CaHe2TiF6 [Fm-3m], on the lattice of CaHe2ZrF6 by DFT-PBEsol => computed minimum direct band gap 4.706 eV
ordered Mg0.8Zn0.2O [I4/m] by hybrid DFT (HSE06) => computed minimum direct band gap 5.697 eV
ordered Sc0.75Ga0.25N [I4/mmm] by WC => computed minimum direct band gap 0.507 eV
PbAl2Br6 [R3] by DFT (LDA) => computed minimum direct band gap 2.560 eV
RhTiAs [F-43m] by SCAN+rVV10 => computed minimum direct band gap 1.836 eV
Rb2Cs2OIBr [I4mm] by DFT-PBEsol => computed minimum direct band gap 1.165 eV
CS2 [R-3c], at 8 GPa by HSE06+D3(BJ) => computed minimum direct band gap 2.518 eV
titanium(IV) oxide-II, uniaxial strain ∥ [010]: +2.4%, transverse dimensions constant by hybrid DFT (HSE06) => computed minimum direct band gap 4.173 eV; vs experimental value: unstrained TiO2 (anatase, I41/amd): smallest direct gap 3.5 eV
C5N4 [R3c], under 1 GPa pressure by HSE06+D3 => computed minimum direct band gap 7.410 eV
B7NAs6 [R3] by r²SCAN+D3(BJ)-ATM => computed minimum direct band gap 2.771 eV
ordered Cd0.5Hg0.5Se0.5Te0.5 [Pm], under uniaxial strain of -1.6% in the [001] direction by sX-LDA => computed minimum direct band gap 0.269 eV
MgGeP2O8 [C2/m] by hybrid DFT (HSE06) => computed minimum direct band gap 5.647 eV
Sn2ZrS2Se4 [C2/m], under 0.5 GPa pressure by HSE06+D3(BJ) => computed minimum direct band gap 1.209 eV
Ag2MgSiTe4 [I-4] by DD-RSH-CAM => computed minimum direct band gap 1.944 eV
AsTeBr [P63mc], lattice fixed to that of AsSeBr by DD-PBE0 => computed minimum direct band gap 1.178 eV
magnesium telluride (MgTe) [P42/mnm] by hybrid DFT (HSE06) => computed minimum direct band gap 3.276 eV; vs experimental value: MgTe (F-43m): band gap 3.5 eV (quoted in the Experimental column of Table 1)
Ba4Zn2Bi3P [Cm] by EV93 => computed minimum direct band gap 0.690 eV
ST12 germanium by hybrid DFT (HSE06) => computed minimum direct band gap 0.993 eV
PbRhTiLi [F-43m], lattice fixed to that of LiZrRhPb by MS2 => computed minimum direct band gap 1.363 eV
BiBa2KO5 [Immm], (010) in-plane biaxial strain of -2% by MN12-SX => computed minimum direct band gap 3.221 eV
BaLaAgS3 [Cmcm] by hybrid DFT (HSE06) => computed minimum direct band gap 2.961 eV
ordered In0.5Al0.5ScSb2 [R3m] by HISS => computed minimum direct band gap 1.584 eV
Zn5CaO6 [P31m] by hybrid DFT (HSE06) => computed minimum direct band gap 2.928 eV
carbon (C) [Fd-3m], (110) in-plane biaxial strain of -3% by hybrid DFT (HSE06) => computed minimum direct band gap 6.577 eV; vs experimental value: unstrained C (diamond, Fd-3m): smallest direct gap 7.0 eV (approximate, optical spectrum threshold)
YNbO4 [P2/c] by DFT (LDA) => computed minimum direct band gap 3.708 eV; vs experimental value: YNbO4 (monoclinic fergusonite, C2/c): band gap 4.56 eV (powder, 300 K, diffuse reflectance)
Li2RbAs [Fm-3m] by hybrid DFT (HSE06) => computed minimum direct band gap 2.107 eV, harmonic mean of the directional hole effective masses 0.280 m₀
TaIrSi [F-43m] by hybrid DFT (HSE06) => computed minimum direct band gap 2.272 eV, harmonic mean of the directional hole effective masses 0.638 m₀, Hill shear modulus 101.6 GPa, polycrystalline Young's modulus (Hill) 266.8 GPa, C11 337.5 GPa, C12 187.2 GPa
chalcopyrite zinc germanium diphosphide, (110)-plane biaxial strain: +1%, cell clamped out of plane by hybrid DFT (HSE06) => computed minimum direct band gap 2.140 eV, ΔE vs. the undeformed cell 2.544 meV per atom, average in-plane normal stress (+ tensile, − compressive) 1.978 GPa; vs experimental value: unstrained ZnGeP2 (I-42d): smallest direct gap 2.39 eV (300 K, reflectance spectra)
BaCdO2 [P3121], on the lattice of BaZnO2 by PBEsol0 => computed minimum direct band gap 4.100 eV
ordered In0.25Ga0.25Al0.5N [I-4], (001)-plane biaxial strain: +3%, cell clamped out of plane by optB86b-vdW => computed minimum direct band gap 1.732 eV
sinoite (disilicon dinitride oxide), (001) in-plane biaxial strain of +4.5% by hybrid DFT (HSE06) => computed minimum direct band gap 5.905 eV
antiperovskite Mg3NSb, (001)-plane biaxial strain: +1.6%, cell clamped out of plane by DFT (LDA) => computed minimum direct band gap 0.875 eV; vs experimental value: Mg3NSb (Pm-3m): smallest direct gap 1.3 eV (film, 295 K, optical absorption onset)